First-principles data

NaCl-type LaS / PET-MAD, harmonic, on a structure that the potential relaxed and DFT didn't / transverse optical phonon frequency at the Γ point 236 1/cm
Cu<sub>6</sub>La<sub>4</sub>MnS<sub>10</sub> (P-1, No. 2) / AM05 / average volume per atom 19 Å^3/atom; vs measured: volume 19.36 Å³/atom (diffraction)
rock-salt NV (Fm-3m, No. 225) / MACE-MPA-0 (a learned potential that was trained on PBE), at its own relaxed structure and not DFT's / ΔH<sub>f</sub> -1.0 eV per atom; vs measured: formation enthalpy -1.13 eV/atom (face centred cubic)
P<sub>2</sub>Se<sub>6</sub>Sn<sub>2</sub> (P2<sub>1</sub>/c, No. 14) / r2SCAN0 / average volume per atom 27 Å^3/atom; vs measured: volume 25.25 Å³/atom (diffraction)
topaz-OH (Al<sub>2</sub>H<sub>2</sub>O<sub>6</sub>Si) (Pnma, No. 62) / r2SCANh / calculated min. direct gap 7.40 eV
CGeV<sub>2</sub> (P6<sub>3</sub>/mmc, No. 194) / optB86b-vdW / unit cell dimension a 2.993 Å / lattice parameter c 12.097 Å; vs measured: a = 3, c = 12.25 Å (MAX phase)
K2NiF4-type O<sub>4</sub>Sr<sub>2</sub>Ti / r2SCAN+D3 (remark: without LO-TO splitting) / highest phonon wavenumber at q = 0 (without LO–TO splitting) 571 1/cm; vs measured: highest zone-centre phonon 578 cm⁻¹ (powder, Raman)
spinel Cr<sub>2</sub>FeS<sub>4</sub> / optB86b-vdW / unit cell dimension a 9.826 Å; vs measured: a = 9.966 Å (daubreeite, spinel type, 298 K, X-ray diffraction)
Mo<sub>2</sub>Zr Laves phase / DFT (PBE) / unit cell dimension a 7.613 Å; vs measured: a = 7.548 Å (diffraction)
lacunar spinel GaS<sub>8</sub>V<sub>4</sub> (F-43m, No. 216) / hybrid DFT (HSE06) / calculated energy band gap 1.2 eV; vs measured: band gap 0.26 eV (cubic lacunar spinel, single crystal, 300 K, infrared reflectivity)
gahnite (Al<sub>2</sub>O<sub>4</sub>Zn) / DFT (r2SCAN) / orientation-averaged shear modulus G 110 GPa / isotropic Young's modulus 281 GPa / Poisson coefficient ν in the isotropic approximation 0.279 / elastic stiffness c11 306 GPa / elastic stiffness c12 166 GPa / elastic stiffness c13 166 GPa; vs measured: shear modulus 95.1 GPa (gahnite, Voigt-Reuss-Hill average, Brillouin scattering), Young's modulus 282 GPa (polycrystal), C11 295 GPa (spinel, single crystal, 298 K, Brillouin scattering), C12 163 GPa (spinel, single crystal, 298 K, Brillouin scattering)
Ca2N (R-3m) / B3LYP / bulk elastic modulus 35 GPa; vs measured: bulk modulus 48.9 GPa (powder, synchrotron XRD in a diamond anvil cell without pressure medium)
CaGeO<sub>3</sub> perovskite (Pnma, No. 62) / r2SCAN0 / elastic stiffness c33 388 GPa / elastic stiffness c44 149 GPa / elastic stiffness c66 163 GPa
alpha-SSn (Pnma, No. 62) / optB88-vdW / average volume per atom 25 Å^3/atom; vs measured: volume 24.19 Å³/atom (diffraction)
B<sub>3</sub>Ba<sub>6</sub>BiS<sub>12</sub> (P2<sub>1</sub>/c, No. 14) / PBE+D3 / ΔH<sub>f</sub> -1.5 eV per atom
Na<sub>2</sub>O<sub>12</sub>Se<sub>4</sub>Zn<sub>3</sub> (C2/c, No. 15) / DFT (PBE) / unit cell dimension a 12.704 Å / b lattice parameter 6.780 Å / lattice parameter c 14.946 Å / lattice parameter β 89.99 °